## Ta<sub>2</sub>O<sub>5</sub> (I4/mmm, #139)
PBE0@PBE results
calculated smallest valence-to-conduction band gap at the same k-point: 4.130 eV
experiment: Ta2O5 (Amm2): band gap 4.0 eV (powder, diffuse reflectance)

## V<sub>2</sub>O<sub>5</sub> (C2/c, #15), on the lattice of Nb2O5
GGA-PBEsol results
nearest-neighbor distance averaged over all atoms: 1.699 angstrom
average distance from the V site to its 6 nearest neighbors: 2.000 angstrom

## HfZr2TaSi4 (Pmm2)
PET-OMat-S (machine-learned potential) results
cell volume per atom: 17.5 A^3/atom

## ReSeTe (P-6m2, #187)
PBE+D3(BJ) results
ρ<sub>calc</sub>: 10.04 g cm⁻³
nearest-neighbor distance averaged over all atoms: 2.612 angstrom
unit-cell parameter a: 3.405 angstrom
cell parameter along the c axis: 12.95 angstrom
average distance from the Re site to its 6 nearest neighbors: 2.612 angstrom